When a (100)-oriented surface of LaScSb (#139) (4.5 Å thick film) is calculated with PBEsol, the work function is 3.11 eV. We ran PBEsol on a Sb-for-Si substitution in ordered Si$_{0.5}$Ge$_{0.5}$ (#51) (1 out of 16) and found that its lattice constant a is 3.943 Å, its lattice constant b is 3.947 Å, its lattice constant c is 5.594 Å, its mean distance from the doped site to its 4 nearest neighbours is 2.606 Å and its change in volume per atom is 1.534 %. We ran revPBE on a (111)-oriented surface of molybdenum (4.5 Å thick film) (remark: doubtful: it includes the strain energy of another functional's geometry) and found that its surface energy is 2.85 J/m2. As measured, Mo (bcc, Im-3m) has a mean surface energy of 2.2 J/m². When Sr2CaAsBr3 (P4/mmm) is calculated with PET-OMat-S (machine-learned potential), the formation energy is -1.89 eV/atom. We ran BLYP on KHg2 (Imma) and found that its density of states within about 0.2 eV of the Fermi level is 0.519 states/eV per atom. When a (100)-oriented surface of α-cristobalite germanium dioxide (5.0 Å thick film) is calculated with PBEsol, the ionization potential is 8.42 eV. When a (110)-oriented surface of fluorite-type Al$_2$Cu (#225) (10.2 Å thick film) is calculated with PBE, the work function is 4.51 eV. We ran LDA on FeNi$_2$B$_3$ (#12) and found that its magnetic moment is 0.12 μB/atom. We ran MACE-MPA-0+D3(BJ) (machine-learned potential) on ordered Hf$_{0.5}$Ti$_{0.5}$O$_2$ (#26) and found that its formation energy is -3.34 eV/atom. When HfTiO4 (orthorhombic alpha-PbO2 type, disordered, Pbcn) is measured, the formation enthalpy is -2034 kJ/mol (powder, 298 K, oxide-melt solution calorimetry with tabulated oxide enthalpies). When a neutral Si vacancy defect (site 1 of 5) in SnSi$_5$C$_6$ (#156) (relative to the pure elements, supercell of 48 atoms) is calculated with MACE-MPA-0+D3(BJ) (machine-learned potential), the formation energy is 5.96 eV. When a Sn-for-Bi substitution in zinc-blende gallium bismuthide (1 out of 16) is calculated with AM05, the density of states within about 0.4 eV of the Fermi level is 0.188 states/eV per atom. We ran vdW-DF-cx on Si$_4$GeC$_3$ (#215) (remark: doubtful: it includes the strain energy of another functional's geometry) and found that its formation energy is 0.18 eV/atom. When a (0001)-oriented surface of ilmenite lithium niobate (14.2 Å thick film) is calculated with LDA (remark: doubtful: it includes the strain energy of another functional's geometry), the surface energy is 0.36 J/m2. When a (010)-oriented surface of CdHgZnS$_3$ (#8) (6.1 Å thick film) is calculated with PBE, the mean distance to the nearest neighbour is 2.388 Å, the distance between the film's outermost nuclei is 4.491 Å and the shortest distance between two atoms is 2.273 Å. We ran PBE on MgFeO$_2$ (#166) and found that its density of states within about 0.4 eV of the Fermi level is 0.407 states/eV per atom, its spin polarisation near the Fermi level is -99.95 % and its largest spin moment on one atom is 3.560 μB. We ran PBEsol on the (110) surface of rock-salt ZrN (Fm-3m) (9.7 Å film) and found that its density of states within about 0.2 eV of the Fermi level is 0.348 states/eV per atom. We ran PBEsol on the (11-20) surface of CSi7 (P3m1) (9.1 Å film) and found that its ionization potential is 4.95 eV. We ran LDA on rock-salt CdS (Fm-3m) and found that its volume is 19.0 Å³/atom. As measured, CdS (F-43m) has a volume of 24.81 Å³/atom (diffraction). When Cd substituting for Sb (5-fold site) in a sheet of Sb2S3 (25% Cd) is calculated with PBE, the lattice constant a is 3.774 Å, the lattice constant b is 10.48 Å, the height between the outermost atoms is 5.212 Å, the mean distance from the doped site to its 5 nearest neighbours is 2.678 Å and the change in area per atom is -7.120 %. When a (010)-oriented surface of TaVH (#43) (4.5 Å thick film) is calculated with PBE, the surface energy is 1.77 J/m2. When a Sb-for-Mg substitution in ordered Mg$_{0.5}$Zn$_{0.5}$O (#123) (1 out of 8) is calculated with PBEsol, the substitution energy is 6.79 eV. When a nanosheet of GeBiSbTe4 (R3m) (1-layer-thick film) is calculated with rev-vdW-DF2, the formation energy is -0.09 eV/atom. When N substituting for C (site 3 of 5) in TaSi4C5 (P3m1) (1 in 20) is calculated with r²SCAN, the density of states within about 0.4 eV of the Fermi level is 0.185 states/eV per atom. When a Ga-for-Si substitution (next to 2 Ge and 2 Si) in Si$_2$CGe (#25) (1 out of 16) is calculated with GFN1-xTB (tight binding), the density of states within about 0.4 eV of the Fermi level is 0.239 states/eV per atom. When a Pd-for-Cu substitution in RuCu$_2$Al$_6$ (#164) (1 out of 8) is calculated with PBE, the density of states within about 0.4 eV of the Fermi level is 0.383 states/eV per atom. We ran vdW-DF-cx on a neutral Hf interstitial in zinc-blende HfC (F-43m) (32-atom cell) and found that its calculated gap between filled and empty levels is 0.000 eV. We ran PBE on a Ti-for-Sn substitution in tin disulfide (#141) (1 out of 8) and found that its calculated widest gap near the Fermi level is 0.607 eV and its calculated gap between filled and empty levels is 0.607 eV. Experiment gives SnS2 (P-3m1) a band gap of 2.2 eV (n-type). When a two-dimensional crystal of ordered MoTe$_{1.5}$S$_{0.5}$ (#8) (layer number N = 1) is calculated with r2SCAN+rVV10 (remark: doubtful), the electron affinity is 3.73 eV. We ran r2SCAN+D3(BJ) on a sheet of In2GaSeS3 (P3m1) (1 layer) and found that its cleavage energy is 0.29 J/m2. We ran optB88-vdW on a (11$\bar{2}$0)-oriented surface of InAlNSb (#156) (3.9 Å thick film) and found that its surface energy is 0.30 J/m2. We ran r²SCAN on a (110)-oriented surface of ordered Cs$_{0.5}$K$_{0.5}$F (#123) (8.6 Å thick film) and found that its surface energy is 0.12 J/m2. We ran PET-OMat-S (machine-learned potential) on GaSn (#194) and found that its volume is 25.0 Å³/atom.